With DFT (PBE), we obtain for Cr2Pd4Ge [I4/mmm, No. 139] a net spin moment of 0.00 μ_B/atom.
Calculations on Tl2PbSnS4 [P2_1, No. 4] with r²SCAN+rVV10 yield a net spin moment of 0.00 μ_B/atom.
With r2SCAN meta-GGA, we obtain for SrPa2O6 [P6_3/mcm, No. 193] a net spin moment of 0.00 μ_B/atom.
Calculations on RbNaPb2Se3 [P-1, No. 2] with DFT (PBEsol) yield a net spin moment of 0.00 μ_B/atom.
Calculations on PdSn [P-6m2, No. 187] with r2SCAN meta-GGA yield a net spin moment of 0.00 μ_B/atom.
With r2SCAN meta-GGA, we obtain for RuNbO4 [Pc, No. 7] a net spin moment of 0.00 μ_B/atom.
With DFT (PBE), we obtain for WMn2 [Fd-3m] a net spin moment of 0.00 μ_B/atom.
With DFT (PBE), we obtain for La3MnI3 [P2_1/m, No. 11] a net spin moment of 0.28 μ_B/atom.
Calculations on Ba2Pt4Si [I-4m2, No. 119] with r2SCAN meta-GGA yield a net spin moment of 0.00 μ_B/atom.
With r2SCAN meta-GGA, we obtain for V(OH)F [Pmn2_1, No. 31] a net spin moment of 0.00 μ_B/atom.
With r2SCAN meta-GGA, we obtain for brizziite (NaSbO3) a net spin moment of 0.00 μ_B/atom.
Calculations on KNbO3 [Pm-3m] with DFT (PBE) yield a net spin moment of 0.00 μ_B/atom.
Calculations on TlCuSe [P6_3/mmc, No. 194] with r²SCAN+rVV10 yield a net spin moment of 0.00 μ_B/atom.
With DFT (PBE), we obtain for UAsTe [I4/mmm, No. 139] a net spin moment of 0.00 μ_B/atom. When UAsTe (I4/mmm) is measured, the saturation moment per atom is 0.43 μB (magnetization).
With r²SCAN+U, we obtain for Ba3LaFeO5 [R3m] a net spin moment of 0.00 μ_B/atom.
With r²SCAN+rVV10, we obtain for LiBa2AuP2 [P-6m2, No. 187] a net spin moment of 0.00 μ_B/atom.